First-principles data

formula & symmetry & case & functional & remark & result & measured \\
\hline
TaMo & P4/nmm & neutral Mo vacancy (V$_{Mo}$) (14-fold site), 32-atom cell & PBEsol & - & density of states within about 0.4 eV of the Fermi level 0.791 states/eV per atom & - \\
ThNiSi & I41md & (110) surface, 7.1 Å film & LDA & doubtful: it includes the strain energy of another functional's geometry & surface energy 1.76 J/m² & - \\
Cu3BiS4 & I-42m & - & PBEsol & - & density of states within about 0.4 eV of the Fermi level 0.575 states/eV per atom & - \\
(0001) BaMo$_{3}$Se$_{3}$ surface & P6$_{3}$/m & 11.2 Å film & r2SCAN & - & surface energy 0.91 J/m² & - \\
AgTeI & C2/m & - & r2SCAN & - & lattice constant a 13.16 Å; lattice constant b 4.246 Å; lattice constant c 8.259 Å; density 6.075 g/cm³; mean distance to the nearest neighbour 2.751 Å; β of the conventional cell 120.9 ° & - \\
lithium niobate-type magnesium metatitanate & - & Au at the Ti position (Au$_{Ti}$), 1 in 8 & LDA+U & - & net spin moment of the cell 0.998 μB; largest spin moment on one atom 0.362 μB & - \\
Nb$_{5}$Se$_{4}$ & I4/m & Zr at the Nb position (Zr$_{Nb}$) (12-fold site), 1 in 15 & PBEsol & - & substitution energy -0.34 eV & - \\
CaRu$_{2}$Ga$_{5}$ & C2/m & - & LDA (VWN) & - & theoretical band gap 0.00 eV & - \\
(10$\bar{1}$0) YbAuIn surface & P$\bar{6}$2m & 6.7 Å film & PBEsol & - & surface energy 1.12 J/m² & - \\
(010) TiVO$_{4}$ surface & P2$_{1}$/m & 9.2 Å film & PBEsol & - & ionization potential 4.73 eV & - \\
HgGe2S2 & R-3m & (11-20) surface, 5.4 Å film & PBEsol & - & theoretical smallest direct gap 1.083 eV & - \\
(110) CaYPt$_{2}$ surface & P4/mmm & 4.9 Å film & vdW-DF-C09 & - & density of states within about 0.2 eV of the Fermi level 0.487 states/eV per atom & - \\
Hf$_{2}$VSnS$_{8}$ & P2/m & atomically thin sheet, 2 layers & r2SCAN & - & largest spin moment on one atom 1.079 μB & - \\
germanium diiodide & R$\bar{3}$m & atomically thin sheet, 3 layers & LDA & - & mean electron effective mass 0.21 electron masses & - \\
NdCo2As2 & I4/mmm & - & PBEsol & - & lattice constant a 3.940 Å; lattice constant c 10.25 Å; density 8.598 g/cm³; mean distance to the nearest neighbour 2.463 Å; shortest distance between two atoms 2.303 Å & a = 4.006, c = 10.078 Å (295 K, powder X-ray diffraction) \\
copper indium diselenide & I$\bar{4}$2m & - & PBEsol+D3(BJ) & - & mean electron effective mass 0.26 electron masses & CuInSe2 (chalcopyrite, I-42d): electron mass = 0.09 m_e \\
CsKPt2O4 & Pm & - & HSE06 & - & density of states within about 0.4 eV of the Fermi level 0.376 states/eV per atom & - \\
PtAuAgZn & P4mm & Fe at the Pt position (Fe$_{Pt}$), 1 in 8 & r2SCAN & - & density of states within about 0.4 eV of the Fermi level 0.295 states/eV per atom; spin polarisation near the Fermi level -9.67 %; net spin moment of the cell 3.258 μB; largest spin moment on one atom 3.220 μB & - \\
Mn3Fe6Si2Ge & Immm & - & PET-OMat-S (machine-learned potential) & - & shear modulus (Hill average) 118.1 GPa; Young's modulus (Hill average) 307.7 GPa; highest zone-centre vibration of the computed cell 358.6 cm⁻¹; energy of mixing from MnFe2Si and MnFe2Ge in the Fm-3m structure 4.221 meV/atom; Poisson's ratio (Hill average) 0.302; longitudinal speed of sound in a polycrystal 7.284 km/s & - \\
(100) Ni$_{4}$Au$_{2}$Sn$_{7}$ surface & C2/m & 19.7 Å film & r2SCAN & - & density of states within about 0.2 eV of the Fermi level 0.423 states/eV per atom & - \\
SrGa$_{4}$O$_{7}$ & C2/c & P at the O position (P$_{O}$) (site 1 of 4), 1 in 14 & DD-r2SCANH & doubtful: a missing or small moment may come from starting with too little spin, or none & theoretical gap between filled and empty levels 0.000 eV & - \\
Ag$_{2}$Te$_{2}$S & P$\bar{1}$ & Se at the Te position (Se$_{Te}$) (next to 3 Ag and 1 Te), 1 in 12 & r2SCAN & - & substitution energy -0.02 eV & - \\
MoCoNi$_{2}$ & I4/mmm & - & r2SCAN & doubtful: a missing or small moment may come from starting with too little spin, or none & formation energy 0.06 eV per atom & - \\
V$_{6}$CoRh & Pm$\bar{3}$ & - & BLYP & - & density of states within about 0.4 eV of the Fermi level 1.081 states/eV per atom & - \\